Simulation summary

Lu3Sc2Al3O12 (Ia-3d) / DFT-HSE06 / calculated band gap 6.36 eV
FeCa₃O₄ (Pmmm) / DFT-r2SCAN / calculated band gap 0.85 eV
IrPtSnSiSb (Cmc21) / r2SCAN+rVV10 / calculated band gap 0.00 eV
Fe₂BiLaO₆ (Pmn2₁) / DFT-HSE06 / calculated band gap 3.61 eV [measured: Fe2BiLaO6 (orthorhombic perovskite, Pnma): band gap = 2.17 eV (ceramic, UV-Vis-NIR diffuse reflectance)]
Te₂SeO₉ (P-3c1) / DFT-HSE06 / calculated band gap 2.72 eV
MoBiS₃ (Amm2) / r2SCAN+rVV10 / calculated band gap 0.00 eV
FeLiSe₂ (Pna2₁) / DFT-HSE06 / calculated band gap 2.17 eV
vanadium(V) oxide (Pnma) / r2SCAN+U+rVV10 / calculated band gap 2.45 eV [measured: V2O5 (orthorhombic layered (Pmmn)): optical gap = 2.3 eV (single crystal, 300 K, transmission EELS)]
BeZr2O5 (P21/c) / DFT-HSE06 / calculated band gap 5.10 eV
SnBiF₅ (Pbca) / r2SCAN+rVV10 / calculated band gap 3.13 eV
CsRb2Ag3Bi2 (R-3m) / DFT-HSE06 / calculated band gap 1.56 eV
TaTiAlN₄ (Pmc2₁) / DFT-r2SCAN / calculated band gap 0.00 eV
gamma-cesium lead triiodide / r2SCAN+rVV10 / calculated band gap 2.06 eV
YSbSe4 (Pc) / HSE06+D3 / calculated band gap 0.92 eV
Ir₂Mg₂Ca₃SrO₁₂ (Pn-3) / DFT-HSE06 / calculated band gap 1.52 eV
W₂Cs₃Br₉ (P6₃/mmc) / HSEsol / calculated band gap 1.88 eV
Sc₂Fe₂Ba₃Ge₂O₅ (I4/mmm) / DFT-r2SCAN / calculated band gap 0.00 eV
AlInTeS (P3m1) / DFT-HSE06 / calculated band gap 0.00 eV
BeB₂O₄ (P-1) / DFT-HSE06 / calculated band gap 9.45 eV
WMn₂CuO₆ (P1) / r2SCAN+U / calculated band gap 1.00 eV
BiMg₂LiTe (I2₁2₁2₁) / DFT-HSE06 / calculated band gap 1.79 eV
NaTlRhMo2O3(PO4)3 (P-1) / r2SCAN+U / calculated band gap 1.11 eV
NaSrAs (P4/nmm) / DFT-r2SCAN / calculated band gap 1.31 eV
Al₂AgSbSe₂ (I-4m2) / DFT-HSE06 / calculated band gap 1.08 eV